First-principles data

W (wolfram) in P6/mmm was studied in r2SCAN, where its cell volume per atom equals 16.3 Å^3/atom. In experiments on W (Im-3m), the volume is 15.85 Å³/atom (diffraction).